DFT results

When unstrained Mo2CoS4 (C2/m) is measured, the volume is 15.82 Å³/atom (diffraction). At the MACE-MPA-0 (machine-learned potential) level, monoclinic molybdenum cobalt sulfide Mo2CoS4 (C2/m) ((010)-plane biaxial strain: -1.5%) shows a cell volume per atom of 15.0 A^3/atom. At the GGA-PBE level, tetragonal niobium cobalt germanide Nb9Co4Ge (I4/mcm) shows a cell volume per atom of 15.8 A^3/atom. According to PET-OMat-S (machine-learned potential), orthorhombic Al3P2As (Imm2) has a cell volume per atom of 21.7 A^3/atom. According to MACE-MPA-0 (machine-learned potential), orthorhombic tantalum sulfide Ta2S5 (Pmmn) (remark: doubtful: it relaxed to a cell whose proportions differ from the given one's by over 8%) has a cell volume per atom of 30.4 A^3/atom. At the GFN1-xTB (tight binding) level, rhombohedral W2Se3S (R3m) (remark: doubtful: it relaxed to a cell whose proportions differ from the given one's by over 8%) shows a cell volume per atom of 18.2 A^3/atom. According to GGA-PBEsol, hexagonal barium strontium manganese oxide BaSrMn2O6 (P63/mmc) (remark: not the ground state) has a cell volume per atom of 12.1 A^3/atom. According to PET-OMAD-S (machine-learned potential), orthorhombic W2Ti2Si3Ge (Pmm2) has a cell volume per atom of 14.6 A^3/atom. At the GGA-PBEsol level, OsCoNiSi6 (P3m1) shows a cell volume per atom of 13.6 A^3/atom. At the PET-OMat-S (machine-learned potential) level, monoclinic HfTiGeSi3 (C2) shows a cell volume per atom of 15.7 A^3/atom. According to GGA-PBE, rhombohedral Ir-Ag-Cd-Al compound IrAgCd4Al2 (R3m) (pressurized to 20 GPa) has a cell volume per atom of 15.9 A^3/atom. According to GGA-PBEsol, orthorhombic Co-Ni compound CoNi (Imma) has a cell volume per atom of 10.4 A^3/atom. At the GGA-PBEsol level, monoclinic scandium copper indium oxide ScCu2InO4 (C2/m) (+2% axial strain in the [001] direction) shows a cell volume per atom of 13.3 A^3/atom. According to GGA-PBE, cubic Pt-Cu compound PtCu (Pm-3m) has a cell volume per atom of 13.9 A^3/atom. When Ni (Fm-3m) is measured, the volume is 10.94 Å³/atom (293 K, diffraction). At the r2SCAN meta-GGA level, cubic nickel (Fm-3m) shows a cell volume per atom of 10.6 A^3/atom. At the GGA-PBEsol level, orthorhombic Y-Mg-Zn compound Y2Mg3Zn5 (Amm2) shows a cell volume per atom of 20.0 A^3/atom. Experiment gives unstrained La2O3 (Ia-3) a volume of 18.62 Å³/atom (diffraction). At the GGA-PBEsol level, A-lanthanum oxide (+1.5% axial strain in the [1-100] direction) shows a cell volume per atom of 16.0 A^3/atom. As measured, GeS (Pnma) at ambient pressure has a volume of 20.48 Å³/atom (diffraction). According to GGA-PBEsol, rock-salt germanium monosulfide (pressurized to 5 GPa) has a cell volume per atom of 17.9 A^3/atom. Experiment gives HFeO2 (Cmc21) at ambient pressure a volume of 9.31 Å³/atom (diffraction). At the GGA-PBEsol level, triclinic HFeO2 (P-1) (pressurized to 6 GPa) shows a cell volume per atom of 8.2 A^3/atom. According to RPBE, tetragonal calcium lead titanium oxide CaPbTi2O6 (P4/mmm) has a cell volume per atom of 12.4 A^3/atom. At the PET-OMAD-S (machine-learned potential) level, KRbFBr (Pmmm) (at 3 GPa) shows a cell volume per atom of 23.7 A^3/atom. At the rev-vdW-DF2 level, trigonal WMo3STe7 (P3m1) shows a cell volume per atom of 24.3 A^3/atom. At the GGA-PBEsol level, orthorhombic indium lead phosphide In2PbP2 (Cmcm) shows a cell volume per atom of 24.3 A^3/atom. At the PET-OMAD-S (machine-learned potential) level, rhombohedral tantalum titanium carbide TaTiC2 (R-3m) (+2.4% axial strain in the [1-100] direction) shows a cell volume per atom of 10.5 A^3/atom. Experimentally, InGaO3 (P63/mmc) has a volume of 11.42 Å³/atom (diffraction). At the SevenNet-0+D3(BJ) (machine-learned potential) level, monoclinic indium gallium oxide InGaO3 (C2/m) shows a cell volume per atom of 11.8 A^3/atom. According to r2SCAN meta-GGA, tetragonal TaGeSi (I4mm) (+1% axial strain in the [110] direction) has a cell volume per atom of 15.4 A^3/atom. As measured, unstrained MgCdC2O6 (R-3) has a volume of 10.30 Å³/atom (diffraction). According to PET-MAD-S 1.6 (machine-learned potential), dolomite-type MgCdC2O6 ((0001)-plane biaxial strain: -1.5%) has a cell volume per atom of 10.2 A^3/atom. At the GGA-PBEsol level, tetragonal HfTeF2 (P4/mmm) ((001)-plane biaxial strain: +1%) shows a cell volume per atom of 23.5 A^3/atom. At the PET-OMat-S (machine-learned potential) level, orthorhombic tin lead germanide SnPb4Ge5 (Imm2) shows a cell volume per atom of 32.7 A^3/atom. At the GGA-PBEsol level, monoclinic titanium orthosilicate (P2) shows a cell volume per atom of 15.9 A^3/atom. At the GGA-PBEsol level, ZnSnO3 (R32) (at 15 GPa) shows a cell volume per atom of 10.6 A^3/atom. According to SevenNet-l3i5 (machine-learned potential), hexagonal V-Mn compound VMn2 (P63/mmc) has a cell volume per atom of 11.6 A^3/atom. As measured, FeSe2 (Pnnm) has a volume of 16.58 Å³/atom (diffraction). At the MACE-MPA-0 (machine-learned potential) level, orthorhombic iron diselenide shows a cell volume per atom of 16.3 A^3/atom.